1. MnCu$_5$ in P2/m, [001] axis strained uniaxially by +1.5%: PBE magnetic moment 0.6 μB per atom
2. Cs$_2$AuBiBr$_6$ in P4/mmm: WC (remark: without LO-TO splitting) highest Γ-point phonon frequency 163 cm⁻¹
3. ZrMoS$_4$ in P$\bar{6}$m2: GFN1-xTB (tight binding) (remark: doubtful: it relaxed to a cell whose proportions differ from the given one's by over 8%) average volume per atom 19 Å³/atom
4. Sc2InN3 in P-3m1: GW (G0W0 from PBEsol) calculated bandgap energy 2.1 eV
5. manganese(II) chloride in C2/m: PBEsol calculated bandgap energy 1.7 eV
6. FeCoGeSi in P2$_1$, (001) in-plane biaxial strain of +0.5%: PET-OMat-S (machine-learned potential) average volume per atom 12 Å³/atom
7. Zn3P2O8 in C2/c: HSE06@PBE calculated E$_g$ (direct) 5.307 eV
8. tetragonal hafnium oxide, sheared by +3% between the [100] and [001] axes: PET-OMAD-S (machine-learned potential) (remark: without LO-TO splitting) highest Γ-point phonon frequency 657 cm⁻¹; vs experiment: unstrained HfO2 (P21/c): highest zone-centre phonon = 773 cm⁻¹ (Raman scattering)
9. TiPt$_2$CoSi$_4$ in Pm: PBE shortest Co–neighbor distance in the first coordination shell 2.328 Å, maximum distance from Co to its first-shell neighbors 2.441 Å
10. ordered Ge$_{0.75}$Si$_{0.25}$ in P3m1: PBE lattice parameter a 4.004 Å, unit cell dimension c 13.14 Å, crystal density 4.480 g cm⁻³, avg. NN distance r$_{NN}$ 2.444 Å, shortest Ge–neighbor distance in the first coordination shell 2.414 Å, maximum distance from Ge to its first-shell neighbors 2.499 Å
11. lead-tin yellow type I in P4$_2$/mbc: AM05 CBM effective mass 0.31 m₀
12. Hf2SSe3, sheet: PBEsol hole effective mass (harmonic mean over directions) 0.174 m₀